Computed values

PBE+D3 run on LaV2Al20 (space group Fd-3m, cubic) finished: net spin moment = 0.0 μB/atom
optB86b-vdW run on KY(TeO3)2 (space group Pnma, orthorhombic) finished: cell volume per atom = 17 Å³/atom; vs measured: volume 17.39 Å³/atom (298 K, diffraction)
HSEsol run on rock-salt rubidium iodide (remark: without LO-TO splitting) finished: highest optical phonon frequency at Γ = 74 cm⁻¹; vs measured: RbI (Fm-3m): highest zone-centre phonon 76 cm⁻¹ (film, far-infrared transmission)
r²SCAN+D4 run on TlBiTe2 (thallium bismuth telluride) (space group R-3m, rhombohedral) finished: a-axis length = 4.540 Å, unit-cell parameter c = 24.177 Å; vs measured: a = 4.509, c = 23.13 Å (F5_1)
optB88-vdW run on rock-salt lanthanum monosulfide (space group Fm-3m, cubic) finished: TO phonon wavenumber at the Brillouin zone centre = 259 cm⁻¹
r²SCAN+D4 run on xenotime-type scandium phosphate finished: cell volume per atom = 10 Å³/atom; vs measured: volume 10.50 Å³/atom (diffraction)
optB88-vdW run on H3PO4 (phosphoric acid) (space group P21/c, monoclinic) finished: a-axis length = 5.734 Å, cell length b = 4.793 Å, unit-cell parameter c = 11.456 Å, lattice parameter β = 94.82 degrees
r²SCAN+D4 run on zvyagintsevite (Pd3Pb) finished: a-axis length = 4.059 Å; vs measured: a = 4.022 Å (ordered Cu3Au type)
AM05 run on CoSn-type RhPb finished: cell volume per atom = 21 Å³/atom; vs measured: volume 20.61 Å³/atom (diffraction)
r²SCAN+rVV10 with independent particles and HSE06's gap, where absorption reaches 1 per μm run on demicheleite-(I) (BiSI) (space group Pnma), on the r2SCAN+rVV10 structure finished: computed optical band gap = 2.51 eV; vs measured: optical gap 1.64 eV (optical absorption)
revPBE+D3 run on In2BP3O12 (space group P63/m, hexagonal) finished: computed smallest direct gap = 4.04 eV
BEEF-vdW run on CaF2-type cobalt disilicide finished: longitudinal sound velocity = 7.30 km/s, shear sound velocity = 3.63 km/s, ΘD = 513 K; vs measured: Debye temperature 520 K (calorimetric, low-temperature specific heat)